r²SCAN+rVV10 gives Pb2ZnF6 (I4/mmm) (at 2.5 GPa) a theoretical energy gap of 4.15 eV. PBE0@PBE predicts that an ultrathin sheet of Al3SSe2 has a theoretical energy gap of 3.38 eV. GGA-PBEsol gives hexagonal GaN (+0.5% equibiaxial strain in (0001)) a theoretical energy gap of 1.88 eV. When unstrained GaN (wurtzite, P63mc) is measured, the band gap is 3.5 eV (300 K). PW91 predicts that α-Ti (+2.4% equibiaxial strain in (0001)) has a theoretical energy gap of 0.00 eV. In the lab, unstrained Ti (P63/mmc) shows a band gap of 0 eV (a metal, no gap). GGA-PBEsol gives o-HfO2 (Pca21, no. 29) a theoretical energy gap of 4.41 eV. When HfO2 (monoclinic, P21/c) is measured, the band gap is 5.7 eV. GGA-PBE predicts that GeLi2Zn (Cmcm, no. 63) has a theoretical energy gap of 0.00 eV. WC predicts that B1-MoN (Fm-3m) has a theoretical energy gap of 0.00 eV. In experiments on it, the band gap is 0 eV (B1, a metal, no gap). r²SCAN predicts that GeSi3O8 (C2) (-0.8% uniaxial strain along [100]) has a theoretical energy gap of 5.32 eV. HSE06 predicts that an ultrathin sheet of SSeSn has a theoretical energy gap of 1.72 eV. optB88-vdW predicts that ordered Hf0.25Zr0.25Ti0.5GeSi (C222, no. 21) has a theoretical energy gap of 0.00 eV. PBE+D3(BJ) predicts that ordered Cd0.8Hg0.2Te (I-4, no. 82) (under biaxial strain of +2% in the (001) plane, other dimensions fixed) has a theoretical energy gap of 0.30 eV. Measurements on unstrained Cd0.8Hg0.2Te (alloy, F-43m) find a band gap of 1.05 eV (300 K, optical transmission). HSE06 gives Sc3GaN4 (C2/c) a theoretical energy gap of 1.82 eV. GW (G0W0 from PBE) gives tetragonal BaO2 (I4/mmm, no. 139) a theoretical energy gap of 3.98 eV. GW (G0W0 from PBE) gives HfSSe (P3m1, no. 156) (at 2 gigapascals) a theoretical energy gap of 1.08 eV. PBE+D3(BJ) gives zinc-blende AlP (F-43m) (+1.2% biaxial strain in the (110) plane) a theoretical energy gap of 1.49 eV. In experiments on unstrained AlP (zincblende, F-43m), the band gap is 2.45 eV (298 K, indirect). HSEsol gives AlBN2 (Cm) a theoretical energy gap of 1.87 eV. GGA-PBE predicts that AgAlCoRu (F-43m, no. 216) has a theoretical energy gap of 0.00 eV. GGA-PBEsol gives Hf2LaNaO6 (I-42m, no. 121) a theoretical energy gap of 4.02 eV. WC predicts that ordered In0.75Al0.25Sb0.5P0.5 (Amm2, no. 38) has a theoretical energy gap of 0.00 eV. PBEsol+U predicts that CoNi2WO6 (R3) (at 4 GPa) has a theoretical energy gap of 0.00 eV. mBJ gives ordered In0.5Al0.5P0.5As0.5 (Pmm2, no. 25) (at 2 gigapascals) a theoretical energy gap of 1.85 eV. GGA-PBEsol gives ordered Mg0.25Zn0.75S (P3m1, no. 156) (+1.5% equibiaxial strain in (0001)) a theoretical energy gap of 2.14 eV. Measurements on Mg0.25Zn0.75S (alloy, P63mc) find a band gap of 3.95 eV (film, 300 K, optical transmission). GW (G0W0 from PBEsol) predicts that NaH (Fm-3m) has a theoretical energy gap of 5.94 eV. GGA-PBEsol predicts that ordered In0.5Ga0.5Sb (P3m1, no. 156) (at 2 gigapascals) has a theoretical energy gap of 0.00 eV. Experiment gives In0.5Ga0.5Sb (alloy, F-43m) at ambient pressure a band gap of 0.34 eV.